Cu2 Ge1 S3 (Imm2, orthorhombic), pressure: 5 GPa / HSE06 / calculated band gap: 0.77 eV [observed: Cu2 Ge1 S3 (Cc) at ambient pressure: band gap = 1.65 eV (powder, 295 K, quantum-efficiency edge)]
Hg1 K1 O1 (C2/m, monoclinic) / HSE06@PBE / calculated band gap: 1.64 eV
C1 Te2 (R3̄c, rhombohedral) / DD-RSH-CAM / calculated band gap: 1.88 eV
Ag1 Al1 Co1 Ta1 (F4̄3m, cubic) / LDA / calculated band gap: 0.00 eV
Cs2 F4 Sr1 (I4/mmm, tetragonal) / HSE06 / calculated band gap: 7.68 eV
Sc2VAsO8 (Amm2), on the lattice of Sc2NbVO8 / r2SCAN / calculated band gap: 3.50 eV
O3 Pb1 Sn1 (R3̄c, rhombohedral), pressure: 6 GPa / AM05+SOC / calculated band gap: 1.93 eV [observed: O3 Pb1 Sn1 (Fd-3m) at ambient pressure: band gap = 2.8 eV (powder, UV-vis diffuse reflectance)]
ordered Hf₀.₇₅Ti₀.₂₅P (P3̄m1, trigonal) / HSE06 / calculated band gap: 0.00 eV
C₃₄H₂₀F₄O₂ (P1̄, triclinic), pressure: 4.5 GPa / r²SCAN+D3(BJ) / calculated band gap: 1.02 eV
Ba3 Cu6 Ge2 Si1 (C2/m, monoclinic) / HSE12 / calculated band gap: 0.00 eV
RhNiSi3Ge (P21/m) / HSE06 / calculated band gap: 0.00 eV
Cr1 Li2 Na1 O4 (I4̄2m, tetragonal), pressure: 10 GPa / PBEsol / calculated band gap: 0.00 eV
Cd4Zn2S3Te3 (Cm), +1% biaxial strain in the (001) plane / r2SCAN / calculated band gap: 0.57 eV
Zr3GeO8 (I-42m), +1.6% uniaxial strain along [001] / PBE0 / calculated band gap: 6.59 eV
Ag2 Hf1 Rh4 Si1 (P4/mmm, tetragonal) / PBEsol / calculated band gap: 0.00 eV
Co1 Hf5 Os4 (P4/mmm, tetragonal), -3% isotropic strain within the (001) plane / PBEsol / calculated band gap: 0.00 eV
C4 Mo1 Si1 W2 (P3m1, trigonal), P3m1-type order, 20% pairs of dissimilar atoms / PBEsol+DMFT / calculated band gap: 0.00 eV
Ag1 Al1 O8 Se2 (C2/m, monoclinic), pressure: 6 GPa / PBEsol+D3(BJ) / calculated band gap: 1.86 eV
In1 Pd4 Sc2 Zn1 (R3̄m, rhombohedral) / PBEsol / calculated band gap: 0.00 eV
ordered Mg₁.₅Hg₀.₅Ag (P4/mmm, tetragonal) / HSE06 / calculated band gap: 0.00 eV
C1 Ge6 Si5 (P3m1, trigonal), under uniaxial strain of +0.75% in the [0001] direction / HSE06 / calculated band gap: 0.00 eV
Mg2HgS2Te (Cm) / HSE06 / calculated band gap: 1.94 eV
ordered Sn₁.₅SiGe₀.₅N₄ (Cm, monoclinic), pressure: 2.5 GPa / r2SCAN / calculated band gap: 1.68 eV
Li1 Ni2 Pd2 Pt4 (Imm2, orthorhombic) / HSE06 / calculated band gap: 0.00 eV
Ba1 C2 O6 Zn1 (R3̄m, rhombohedral) / HISS / calculated band gap: 6.19 eV
Co1 Ta1 (R3̄m, rhombohedral) / HISS (remark: doubtful: it relaxed to a cell whose proportions differ from the given one's by over 8%) / calculated band gap: 0.00 eV
Ag2 Cu2 Pd5 Sn3 (Imm2, orthorhombic), under uniaxial strain of -1.2% in the [001] direction / PBEsol / calculated band gap: 0.00 eV
WC-type MoC, (0001) biaxial strain, ε_∥ = +1.5%, ε_⊥ = 0 / HSE06 / calculated band gap: 0.00 eV [observed: unstrained MoC (phase not stated): band gap = 0 eV (a metal, no gap)]
In2 Mg1 O6 Si1 (R3̄, rhombohedral), in the MgY₂SiO₆ lattice / PBEsol / calculated band gap: 2.03 eV
La1 Na2 S4 Y1 (P2/m, monoclinic) / TPSSh / calculated band gap: 3.13 eV
Ag1 Al1 Zr1 (P6̄2m, hexagonal), in the ZrPtAl lattice / HSE06 / calculated band gap: 0.00 eV
TaMo3Se6Te2 (Cm), -1% uniaxial strain along [100] / r²SCAN+D3(BJ) / calculated band gap: 0.00 eV